compound  space group  system  theory  remark  V/N [A^3/atom]  experiment
AlInV₂O₈ (aluminum indium vanadium oxide)  #12  -  r2SCAN  -  12.1  -
LaYCu₂O₄ (lanthanum yttrium copper oxide)  #164  -  BLYP  -  17.7  -
CaLaIrRuSn₂  #25  -  r2SCAN+rVV10+SOC  -  23.9  -
ordered Ta₀.₅Nb₀.₅Mo₂  #164  -  PET-OMat-S (machine-learned potential)  -  16.5  -
GaBrI₂  #2  under an applied pressure of 4 GPa  HSE06+D3  -  31.3  -
AuBiTe₂ (gold bismuth telluride)  #166  -  PBEsol  -  27.5  -
Tl₂ZnSiTe₄  #121  -  SevenNet-0 (machine-learned potential)  -  32.1  -
Sr-Ti-Pt-Ga compound SrTiPt₂Ga  #119  -  LDA  -  19.2  -
BaSe3  Pc  -  MS-PBEl  doubtful: it relaxed to a cell whose proportions differ from the given one's by over 8%  34.2  BaSe3 (P-421m): volume 28.15 Å³/atom (diffraction)
Ba2BiTaO6  C2/m  -  PBEsol  -  15.5  -
CoSiP₂  #5  -  HSE06  -  16.2  -
LaAgSi (lanthanum silver silicide)  #109  -  MACE-MPA-0 (machine-learned potential)  -  24.1  -
KRb2VO4  I-42m  at 2.5 GPa  r2SCAN+D3(BJ)-ATM  -  19.0  -
Ba2LiMgAu4Zn4  C2/m  -  PET-OMat-S (machine-learned potential)  -  23.0  -
YRhH6  R-3m  -  revM06  -  8.3  -
InAl₄P₃As₂  #160  under an applied pressure of 1.5 GPa  PBEsol  -  21.9  -
IrW3O8  Immm  -  TM  -  11.3  -
Zn₂GeSiAs₄  #82  -  r2SCAN+D3(BJ)  -  21.6  -
zinc monoselenide  #160  -  HSE06  -  23.2  ZnSe (F-43m): volume 22.76 Å³/atom (diffraction)
Au2SbSe  Cm  -  HSE06  -  21.8  -
SnTe2  Fdd2  -  r2SCAN  -  44.2  -
antimonyl bromide  #129  -  HSE06+D3(BJ)  -  18.9  -
ordered GaAs₀.₅P₀.₅  #8  -  optB88-vdW  -  22.6  -
YSH  #194  -  vdW-DF-cx  -  14.8  -
trilithium tantalate  #12  -  PBEsol  -  9.3  Li3TaO4 (C2/c): volume 9.39 Å³/atom (diffraction)
Ti-Ta-Zn compound TiTaZn₄  #123  -  HSEsol+SOC  -  14.8  -
NbWCN  #109  -  r2SCAN+SOC  -  10.8  -
Mg2Pb3S3Se2  R-3m  -  optB88-vdW  -  24.3  -
Ir-Rh-In compound IrRhIn₂  #123  -  r2SCAN  -  16.6  -
Mg₂Cd₃HgS₆ (magnesium cadmium mercury sulfide)  #156  -  r2SCAN  -  24.6  -
Ba₄As (barium arsenide)  #221  -  HISS+SOC  -  57.2  -
Ag₂SbAlTe₄  #82  -  PET-OMat-S (machine-learned potential)  -  34.8  -